Simulation summary

Within rev-vdW-DF2, HfSi3C2Ge2 [P3m1] is found to have an average volume per atom of 15.5 Å³/atom.
Within GGA-PBEsol, tetragonal platinum(II) sulfide (+2% isotropic strain within the (001) plane) is found to have an εzz (z normal to the (001) plane) of -1.659 %.
TiTa2Nb2Ru5 [P4/mmm] (at 7.5 GPa) was studied in r²SCAN, where its volume strain εV equals -2.872 %.
hafnium nitride [P6_3/mmc] was studied in MACE-MPA-0 (machine-learned potential), where its ΔEf equals -1.44 eV atom⁻¹. Experiment gives HfN (NaCl type, Fm-3m) a formation enthalpy of -369.4 kJ/mol, or -1.914 eV/atom.
GeScSbTe4 [R3m] (-1.6% isotropic strain within the (0001) plane) was studied in DFT-LDA, where its calculated E_gap equals 0.00 eV.
GeBiSb3S7 [P3m1] (under 2 GPa) was studied in rVV10, where its unit-cell edge length a equals 3.946 Å, its length of lattice vector c equals 21.14 Å, its mass per unit volume equals 5.075 g/cm3, its mean distance to the closest neighbouring atom equals 2.732 Å, its shortest center-to-vertex distance in the Sb coordination polyhedron equals 2.690 Å and its maximum distance from Sb to its first-shell neighbors equals 2.929 Å.
Within PET-OMAD-S (machine-learned potential), beta-LiAl [Fd-3m] is found to have a ΔEf of -0.17 eV atom⁻¹. Experimentally, it has a formation enthalpy of -48.1 kJ/mol (298 K).
Within GGA-PBE, Ta2NbAsO10 [Pm] (under 20 GPa) is found to have a maximum distance from Nb to its first-shell neighbors of 2.192 Å and a volume strain εV of -9.297 %.
Within WC, BeCd2HgSe4 [Pmm2] is found to have an average volume per atom of 25.1 Å³/atom.
In6P4AsSb [Cm] was studied in PBE+D4 (remark: doubtful: it includes the strain energy of another functional's geometry), where its ΔEf equals -0.12 eV atom⁻¹.
potassium hexafluorosilicate [Fm-3m] (+1% isotropic strain within the (111) plane) was studied in DFT-LDA (remark: without LO-TO splitting), where its maximum zone-center phonon frequency (no LO-TO splitting) equals 746 cm-1. Measurements on unstrained K2SiF6 (cubic, Fm-3m) find a highest zone-centre phonon of 722 cm⁻¹ (powder, infrared and INS).
Cd2MnTe3 [Cm] was studied in GGA-PBEsol (remark: doubtful), where its hole effective mass (harmonic mean over directions) equals 0.307 m_e.
ZrSiGeO6 [P2] was studied in MACE-MPA-0 (machine-learned potential) (remark: without LO-TO splitting), where its maximum zone-center phonon frequency (no LO-TO splitting) equals 979 cm-1.
beryllium sulfide [P6_3/mmc] was studied in GGA-PBEsol, where its calculated direct gap Eg,dir equals 3.411 eV.
Within HSE06@PBE, a 2D slab of Zn2In2O5 is found to have a calculated direct gap Eg,dir of 2.942 eV.
theta-alumina was studied in GW (G₀W₀@PBE), where its calculated E_gap equals 7.25 eV. In experiments on it, the band gap is 7.4 eV (θ).
La2FeAlO6 [Fm-3m] (under 5 GPa) was studied in GGA-PBEsol, where its maximum spin magnetic moment on a single atom equals 0.870 μ_B.
hexagonal diamond tin was studied in r²SCAN (remark: without LO-TO splitting), where its maximum zone-center phonon frequency (no LO-TO splitting) equals 195 cm-1. As measured, Sn (β-Sn, I41/amd) has a highest zone-centre phonon of 126.6 cm⁻¹ (Γ5 mode, zero-pressure value of fit to pressure data, Raman spectroscopy).
Si4Ge3Sn [Pm] (+1.5% isotropic strain within the (100) plane) was studied in GFN1-xTB (tight binding), where its strain energy equals 5.035 meV atom⁻¹ and its half-trace of the in-plane stress tensor (compression negative) equals 2.221 GPa.
Within GGA-PBE, rocksalt tin telluride [Fm-3m] (under 1.5 GPa) is found to have an average volume per atom of 31.6 Å³/atom. Experiment gives SnTe (Fm-3m) at ambient pressure a volume of 31.11 Å³/atom (diffraction).
MgCr2Se4 [Fd-3m] (under 5 GPa) was studied in r2SCAN+rVV10, where its magnetic moment equals 0.86 μB per atom.
Within SevenNet-l3i5+D3(BJ) (machine-learned potential), Au2CdGeSe4 [I-42m] is found to have a ΔEf of -0.11 eV atom⁻¹.
cubic perovskite cesium tin iodide was studied in PET-MAD-S 1.6 (machine-learned potential), where its average volume per atom equals 48.2 Å³/atom. In experiments on CsSnI3 (Pnma), the volume is 43.59 Å³/atom (300 K, diffraction).
Within GGA-PBE, InAlN2 [P3m1] (+0.5% biaxial strain in the (0001) plane) is found to have a hole effective mass (harmonic mean over directions) of 0.405 m_e, a strain energy of 0.628 meV atom⁻¹ and a half-trace of the in-plane stress tensor (compression negative) of 1.487 GPa.